First-principles data

formula & space group & system & functional & remark & result & observed \\
\hline
rhombohedral SnSi4C5 & No. 160 & Ge at the Si position (site 4 of 4), 1 in 16 & PBE & - & a 3.202 Å; lattice parameter c 39.51 Å; ⟨dNN⟩ (dopant site, 4-fold coordination) 1.997 Å; per-atom volume change ΔV/V0 0.744 % & - \\
monoclinic Al5GaN6 & No. 8 & - & PBE & - & a 11.49 Å; b 3.143 Å; lattice parameter c 7.431 Å; cell angle beta (conventional cell) 104.7 deg & - \\
monoclinic SiGe & No. 8 & Bi at the Ge position (site 3 of 6), 1 in 18 & PBEsol & - & a 9.591 Å; b 3.950 Å; lattice parameter c 15.32 Å; ⟨dNN⟩ (dopant site, 4-fold coordination) 2.697 Å; per-atom volume change ΔV/V0 2.051 % & - \\
monoclinic NiCo2FeB2 & No. 8 & Cr at the Fe position, 1 in 6 & PBEsol & - & a 6.922 Å; b 4.167 Å; lattice parameter c 4.946 Å; ⟨dNN⟩ (dopant site, 15-fold coordination) 2.448 Å; per-atom volume change ΔV/V0 0.063 % & - \\
AgFeAs & P4/nmm & Mn substituting for Fe, 12.5% Mn & PBEsol & doubtful & a 3.836 Å; lattice parameter c 6.047 Å; ⟨dNN⟩ (dopant site, 4-fold coordination) 2.388 Å; per-atom volume change ΔV/V0 0.594 % & - \\
monoclinic PtPdGe & No. 8 & As at the Ge position (next to 4 Pd and 5 Pt), 1 in 9 & PBEsol & - & a 6.673 Å; b 11.50 Å; lattice parameter c 3.519 Å; ⟨dNN⟩ (dopant site, 9-fold coordination) 2.554 Å; per-atom volume change ΔV/V0 0.231 % & - \\
rhombohedral carbon (C) & No. 166 & substitutional O (site 2 of 2), 1 in 64 & r²SCAN+rVV10 & - & a 2.455 Å; lattice parameter c 20.42 Å; ⟨dNN⟩ (dopant site, 3-fold coordination) 1.483 Å; per-atom volume change ΔV/V0 -0.537 % & - \\
tetragonal silver tetrafluoroaurate (AgAuF4) & No. 140 & - & r²SCAN & - & a 5.702 Å; lattice parameter c 10.77 Å & a = 5.791, c = 10.817 Å (diffraction) \\